At the GW (G0W0@PBE) level, zinc-blende InP (space group F-43m) (-0.5% uniaxial strain along [111]) shows a computed minimum direct band gap of 1.292 eV. In the lab, unstrained InP (cubic (-43m), F-43m) shows a band gap of 1.35 eV.
At the GW (G0W0@PBE) level, zinc blende ZnSe (+3% (110) biaxial strain, out-of-plane dimension fixed) shows a computed minimum direct band gap of 1.971 eV. Experiment gives ZnSe (F-43m) a band gap of 2.7 eV (p-type).
According to MS2, half-Heusler titanium nickel stannide (external pressure of 7.5 GPa) has a computed minimum direct band gap of 1.313 eV.
According to LDA, rock salt calcium sulphide has a computed minimum direct band gap of 2.994 eV. As measured, it has a smallest direct gap of 5.34 eV (NaCl type, single crystal, 2 K, direct gap at X point).
According to HSE03, half-Heusler lithium zinc nitride (external pressure of 15 GPa) has a computed minimum direct band gap of 2.279 eV. Measurements on LiZnN (F-43m) at ambient pressure find a band gap of 1.91 eV (at an unstated temperature).
According to PBE0@PBE, B4 magnesium selenide (ε_biax = +2% in the (0001) plane) has a computed minimum direct band gap of 3.998 eV. As measured, unstrained MgSe (zincblende, F-43m) has a band gap of 4.0 eV.
According to r²SCAN, KO3Br (space group R3m, No. 160) (ε_biax = +1.2% in the (0001) plane) has a computed minimum direct band gap of 4.117 eV.
At the RPBE level, hexagonal lanthanum(III) oxide (space group P-3m1, No. 164) shows a computed minimum direct band gap of 4.105 eV. Measurements on La2O3 (C-form, Ia-3) find an optical gap of 5.6 eV (film, onset of strong absorption, UV absorption edge).